First-principles data

As measured, BP (F-43m) has a smallest direct gap of 4.25 eV (film, photo- and electroreflectance). Within r2SCAN, hexagonal BP (P6<sub>3</sub>/mmc, No. 194) (remark: doubtful: the gap is so narrow that the bands may be crossed or inverted) is found to have a theoretical min. direct gap of 0.197 eV.

Within MACE-MPA-0 (machine-learned potential), the hexagonal Tl<sub>3</sub>Cl<sub>2</sub>I(11-20) surface (P-6m2, No. 187) (film 4.6 angstroms in thickness) is found to have a specific surface energy of 0.08 J/m2.

Within PET-OMat-S (machine-learned potential), the hexagonal WHfN<sub>2</sub>(11-20) surface (P-6m2, No. 187) (film 7.3 angstroms in thickness) is found to have a specific surface energy of 1.98 J/m2.

A slab model of the (0001) surface of Ag (film thickness ~12 Å) was studied in PBEsol, where its near-Fermi-level density of states (DOS, window half-width ≈ 0.2 eV) equals 0.290 states/eV per atom.

An isolated sheet of CdCl2-type NiCl<sub>2</sub> (2 monolayers) was studied in LDA, where its IP equals 6.36 eV.

Within PBEsol, O-site N (NO) (next to 1 Mg and 4 Zn) in trigonal ZnMg<sub>2</sub>O<sub>3</sub> (P-3m1, No. 164) (with 16.7% nitrogen) (remark: doubtful: the moment doesn't fit the electron count, so bands are partly filled on this k-mesh) is found to have a total magnetic moment per cell of 0.747 Bohr magnetons and a maximum local spin moment of 0.344 Bohr magnetons.

Within PBE, a neutral Si monovacancy (VSi) in FeSi-type CoSi (calculated in a cell of 32 atoms) (remark: doubtful: the moment doesn't fit the electron count, so bands are partly filled on this k-mesh) is found to have a total magnetic moment per cell of 3.818 Bohr magnetons and a maximum local spin moment of 0.340 Bohr magnetons.

Within HSE03, the rhombohedral MgCdO<sub>2</sub>(10-10) surface (R-3m, No. 166) (film 5.4 angstroms in thickness) is found to have a CBM depth below vacuum of 3.29 eV.